First-principles data

Hg3Mg3Se4S2 (space group Cm)
functional: MACE-MPA-0 (machine-learned potential)
B0: 46 GPa

strontium iron arsenide (space group No. 139)
functional: SevenNet-0 (machine-learned potential)
V/N: 18.4 Å³/atom
experiment: volume = 19.04 Å³/atom (diffraction)